Simulation summary

PBE run on Sc₂TiAlGe (#99) finished: cell volume per atom = 19 Å^3/atom
r2SCAN+rVV10 run on barium selenide (BaSe) (#194) finished: cell volume per atom = 44 Å^3/atom [experiment: BaSe (Fm-3m): volume = 35.94 Å³/atom (diffraction)]
PBE run on Mn₃CrS₃Cl₃ (#12) finished: cell volume per atom = 21 Å^3/atom
PBE run on RbLiZnS₂ (#119) finished: cell volume per atom = 22 Å^3/atom
r2SCAN run on CuNbS3 (Pnma) finished: cell volume per atom = 21 Å^3/atom
PBE run on CrB-type vanadium monoboride finished: cell volume per atom = 9 Å^3/atom [experiment: volume = 9.16 Å³/atom (295 K, diffraction)]
HSE06 run on Yb₂AlTaO₆ (#14) finished: cell volume per atom = 11 Å^3/atom
r2SCAN+U run on nickel molybdate (NiMoO₄) (#63) finished: cell volume per atom = 13 Å^3/atom
r2SCAN run on MgAl₆P₆Te (#173) finished: cell volume per atom = 22 Å^3/atom
r2SCAN run on Pt3Sn2Bi2 (P63/mmc) finished: cell volume per atom = 24 Å^3/atom
r2SCAN+U+rVV10 run on Fe(SO4)F (C2/c) finished: cell volume per atom = 12 Å^3/atom
r2SCAN run on MgSnP2 (I-42d) finished: cell volume per atom = 25 Å^3/atom